At the r2SCAN level, SrAl4S7 in C2/c (-2% uniaxial strain along [010]) shows a unit-cell parameter a of 16.53 Å, a length of lattice vector b of 10.67 Å, a lattice constant c of 6.832 Å, a ρ of 2.411 g/cm3, a mean NN distance of 2.287 Å and a smallest first-neighbour distance of strontium of 2.943 Å. According to r2SCAN, CaMgLa2 in Fm-3m has a unit-cell parameter a of 8.246 Å, a ρ of 4.054 g/cm3 and a mean NN distance of 3.571 Å. At the r2SCAN level, TiNiSi4 in R-3m shows a unit-cell parameter a of 3.655 Å, a lattice constant c of 22.71 Å, a ρ of 4.149 g/cm3 and a mean NN distance of 2.354 Å. According to rVV10, Sn3O4 (tritin tetroxide) in P21/c has a unit-cell parameter a of 8.302 Å, a length of lattice vector b of 4.963 Å, a lattice constant c of 5.874 Å, a ρ of 5.788 g/cm3, a mean NN distance of 2.109 Å and a cell angle beta (conventional cell) of 95.04 °. At the PBEsol level, CrAu2Pd in P4/mmm shows a unit-cell parameter a of 3.968 Å, a lattice constant c of 3.970 Å, a ρ of 14.68 g/cm3, a mean NN distance of 2.806 Å and an average distance from Au to its 12 nearest neighbors of 2.806 Å. Experimentally, unstrained Ti2InC (211 MAX phase, hexagonal, P63/mmc) has a = 3.133, c = 14.1 Å (powder, 300 K, synchrotron XRD). Experimentally, unstrained Ti2InC (P63/mmc) has a density of 6.2 g/cm³ (theoretical density from lattice parameters). At the r2SCAN level, Ti2InC in P63/mmc (-1.5% uniaxial strain along [0001]) shows a unit-cell parameter a of 3.139 Å, a lattice constant c of 13.93 Å, a ρ of 6.220 g/cm3, a mean NN distance of 2.339 Å, a smallest first-neighbour distance of titanium of 2.121 Å and a maximum first-shell bond length around titanium of 2.121 Å. As measured, Sb2Se3 (Pnma) has a density of 5.81 g/cm³ (300 K). According to HSE06, Sb2Se3 (antimony triselenide) in P21/m has a unit-cell parameter a of 6.919 Å, a length of lattice vector b of 4.007 Å, a ρ of 5.330 g/cm3, a mean NN distance of 2.675 Å and a cell angle beta (conventional cell) of 97.17 °. At the r2SCAN level, ZrZnSi in P-6m2 shows a unit-cell parameter a of 3.974 Å, a lattice constant c of 3.637 Å, a ρ of 6.165 g/cm3 and a mean NN distance of 2.506 Å. At the r2SCAN level, YScInN3 in I4mm shows a unit-cell parameter a of 3.333 Å, a lattice constant c of 14.06 Å, a ρ of 6.178 g/cm3, a mean NN distance of 2.275 Å, a smallest first-neighbour distance of scandium of 2.253 Å and a maximum first-shell bond length around scandium of 2.357 Å. At the r2SCAN level, BeZn4Se2Te3 in Cm shows a unit-cell parameter a of 21.44 Å, a length of lattice vector b of 4.135 Å, a lattice constant c of 5.836 Å, a ρ of 5.409 g/cm3, a mean NN distance of 2.452 Å and a cell angle beta (conventional cell) of 105.7 °. According to r2SCAN, Rh2PtNiAl4 in R-3m has a unit-cell parameter a of 4.208 Å, a lattice constant c of 20.65 Å, a ρ of 8.925 g/cm3 and a mean NN distance of 2.526 Å. According to r2SCAN, RuCoNiAl3 in P4mm has a unit-cell parameter a of 2.928 Å, a lattice constant c of 8.511 Å, a ρ of 6.820 g/cm3, a mean NN distance of 2.497 Å, a smallest first-neighbour distance of nickel of 2.490 Å and a maximum first-shell bond length around nickel of 2.928 Å. According to r2SCAN, Fe5Ga in Cmmm (+1.6% biaxial strain in the (001) plane) has a unit-cell parameter a of 4.045 Å, a length of lattice vector b of 12.09 Å, a lattice constant c of 2.989 Å, a ρ of 7.928 g/cm3, a mean NN distance of 2.490 Å and a smallest first-neighbour distance of gallium of 2.515 Å. According to r2SCAN, Hf3TiC2N2 in P4mm has a unit-cell parameter a of 3.206 Å, a lattice constant c of 9.027 Å, a ρ of 11.37 g/cm3 and a mean NN distance of 2.192 Å. Experimentally, ZnS (phase not stated) has a density of 4100 kg/m³ (Ag-activated scintillator). At the r2SCAN level, ZnS (zinc sulphide) in P63mc shows a unit-cell parameter a of 3.810 Å, a lattice constant c of 43.58 Å, a ρ of 4.134 g/cm3, a mean NN distance of 2.333 Å, a smallest first-neighbour distance of sulfur of 2.333 Å and a maximum first-shell bond length around sulfur of 2.337 Å. According to r2SCAN, K3F2Br in Immm (+4.5% uniaxial strain along [100]) has a unit-cell parameter a of 4.504 Å, a length of lattice vector b of 5.194 Å, a lattice constant c of 13.19 Å, a ρ of 2.531 g/cm3, a mean NN distance of 2.710 Å and a smallest first-neighbour distance of bromine of 3.437 Å. At the r2SCAN level, SrCaPb2O6 in Pmc21 shows a unit-cell parameter a of 8.271 Å, a length of lattice vector b of 5.763 Å, a lattice constant c of 5.969 Å, a ρ of 7.448 g/cm3 and a mean NN distance of 2.221 Å. According to r2SCAN, NaPtPS4 in I4/mcm (at 1 GPa) has a unit-cell parameter a of 7.160 Å, a lattice constant c of 12.41 Å, a ρ of 3.939 g/cm3, a mean NN distance of 2.238 Å, a smallest first-neighbour distance of platinum of 2.326 Å and a maximum first-shell bond length around platinum of 2.326 Å. According to r2SCAN, TiSi3C4 in P3m1 has a unit-cell parameter a of 3.126 Å, a lattice constant c of 10.40 Å, a ρ of 3.398 g/cm3, a mean NN distance of 1.906 Å, a smallest first-neighbour distance of silicon of 1.879 Å and a maximum first-shell bond length around silicon of 1.907 Å. In the lab, TaTe2 (P-3m1) shows a = 3.7 Å (film, 1 layer, RHEED at room temperature). In the lab, TaTe2 (phase not stated) shows a density of 9.4 g/cm³ (monoclinic). At the r2SCAN+D3(BJ) level, 1T-TaTe2 in P-3m1 shows a unit-cell parameter a of 3.694 Å, a lattice constant c of 6.907 Å, a ρ of 8.874 g/cm3, a mean NN distance of 2.788 Å and an average distance from Te to its 3 nearest neighbors of 2.788 Å. According to HSE06, BaCoSO in P21/m has a unit-cell parameter a of 3.992 Å, a length of lattice vector b of 6.098 Å, a lattice constant c of 6.703 Å, a ρ of 5.208 g/cm3, a mean NN distance of 2.283 Å and a cell angle beta (conventional cell) of 107.3 °. According to HSE06, BeCdSi2As4 in I-4 has a unit-cell parameter a of 5.591 Å, a lattice constant c of 10.93 Å, a ρ of 4.642 g/cm3, a mean NN distance of 2.356 Å, a smallest first-neighbour distance of silicon of 2.357 Å and a maximum first-shell bond length around silicon of 2.386 Å. According to r2SCAN, NbPt in P4/mmm has a unit-cell parameter a of 2.803 Å, a lattice constant c of 4.111 Å, a ρ of 14.81 g/cm3 and a mean NN distance of 2.803 Å. According to r2SCAN, V5Pd in Cmmm has a unit-cell parameter a of 4.376 Å, a length of lattice vector b of 12.28 Å, a lattice constant c of 3.000 Å, a ρ of 7.442 g/cm3 and a mean NN distance of 2.498 Å.